First-principles data

the study of doping limits (r2SCAN, against HSE06's band edges) gives K2TaNbO6 (space group Amm2) an n-type pinning energy below the CBM of -1.09 eV.
DFT (r2SCAN) gives a (110)-oriented surface of lithium titanium oxide Li11Ti5O16 (space group P-1) (on: anion) an E_ads(H) on an anion of -2.79 eV.
r2SCAN+rVV10 gives the strontium gallium telluride SrGa2Te4 (space group I422) a computed Eg of 0.56 eV. Experiment gives SrGa2Te4 (I4/mcm) a band gap of 0.93 eV (powder, 295 K, diffuse reflectance).
DFT-PBEsol predicts that CoNi2Rh2IrPt4 (space group P4mm) has a shear modulus μ of 135 GPa and a Young's modulus of elasticity of 347 GPa.
DFT (r2SCAN) predicts that the zirconium oxide ZrO (space group C2/m) has a formation energy per atom of -2.70 eV/atom.
DFT (r2SCAN) predicts that BaLaMgSbO6 (space group Pc) has a formation energy per atom of -2.83 eV/atom.
DFT (r2SCAN) predicts that intermetallic TiNbWPb(001) surface (space group I4/mmm) (slab: large) has a r2SCAN-calculated hydrogen adsorption energy ΔE_H of 0.74 eV.
DFT (r2SCAN) predicts that the tantalum vanadium oxide TaVO5 (space group Cmcm) has a calculated density of 4.44 g/cm^3, a formation energy ΔEcp relative to the most competing phases of -38 meV atom⁻¹ and an E_coh per atom of 6.67 eV/atom.
r2SCAN+rVV10 gives Nb3MoTe6OF23 (space group P1) a magnetic moment of 0.00 μ_B/atom.
DFT (r2SCAN) gives Ho14Si3As13 (space group P-3m1) a shear modulus μ of 58 GPa and a Young's modulus of elasticity of 141 GPa.
hybrid DFT (HSE06) predicts that Pb4Mg2Nb3SbO20 (space group Amm2) has a computed smallest direct gap of 0.98 eV and a computed energy gap including spin-orbit interaction of 1.00 eV.
DFT (r2SCAN) predicts that the lanthanum nickel tin antimonide La2Ni2Sn3Sb (space group Pmma) has a formation energy per atom of -0.72 eV/atom.
r2SCAN+rVV10 gives Sr2ScGaSiO3(001) surface (space group P4/nmm) a WF of 2.52 eV.
r2SCAN, from the elastic constants gives the aluminum fluoride AlF3 (space group Pmmn) a polycrystalline longitudinal sound velocity of 6.40 km/s, a polycrystalline transverse sound velocity of 4.30 km/s and an elastic Debye temperature of 575 K.
r2SCAN+rVV10 gives the rubidium palladium sulfide Rb2Pd2S3 (space group Fmmm) a shear modulus μ of 13 GPa and a Young's modulus of elasticity of 35 GPa.
RPA on RPBE's orbitals, for r2SCAN's lowest face predicts that the magnesium oxide MgO (space group P63/mmc) has a surface formation energy calculated within the random-phase approximation (RPA) of 1.56 J/m².
DFT (r2SCAN) predicts that the sodium lithium tungsten oxide NaLiWO4 (space group P4122) has a calculated density of 5.45 g/cm^3, a formation energy ΔEcp relative to the most competing phases of 22 meV atom⁻¹ and an E_coh per atom of 5.50 eV/atom.
DFT (r2SCAN) predicts that the thallium barium niobium oxide TlBa2NbO6 (space group Fm-3m) has a formation energy per atom of -2.60 eV/atom.
HSE06+D3 predicts that Cd4(NO3)F7 (space group Cm) has a magnetic moment of 0.00 μ_B/atom.
hybrid DFT (HSE06) gives Ac4AsP3 (space group Pm-3m) a computed Eg of 0.50 eV.
r2SCAN+rVV10 gives SrPb2S3 (space group Immm) a shear modulus μ of 32 GPa and a Young's modulus of elasticity of 80 GPa.
DFT (r2SCAN) predicts that intermetallic Li2Ni2Ga3 (space group R-3m) has a formation energy per atom of -0.30 eV/atom.
r2SCAN+U gives Sr10CoFe4Mo5O30 (space group P-1) a formation energy per atom of -2.54 eV/atom.
DFT (r2SCAN) gives intermetallic Fe3CoGa (space group Cm) (remark: 45% if the elements aren't told apart) a percentage of total facet area from the dominant form in the equilibrium morphology of 16 %.